First-principles data

* U2OsC2 (space group I4/mmm, No. 139): r²SCAN volume per atom 15.0 Å3/atom
* OsSbP (space group P21/c): r²SCAN volume per atom 18.0 Å3/atom
* NaLuTe2 (space group R-3m, No. 166): r2SCAN+rVV10 volume per atom 30.0 Å3/atom
* YNi2Al3 (space group P6/mmm): r2SCAN+rVV10 volume per atom 15.6 Å3/atom
* PbSnS2 (space group R3m, No. 160): r2SCAN+rVV10 volume per atom 25.3 Å3/atom
* Ca3Ta2S8 (space group P2_1/c, No. 14): r²SCAN volume per atom 28.1 Å3/atom
* MgMnBr6 (space group R3, No. 146): r2SCAN+rVV10 volume per atom 27.3 Å3/atom
* WSe2 (space group C2/m, No. 12): rev-vdW-DF2 volume per atom 21.2 Å3/atom; vs lab value: WSe2 (P63/mmc): volume = 20.26 Å³/atom (diffraction)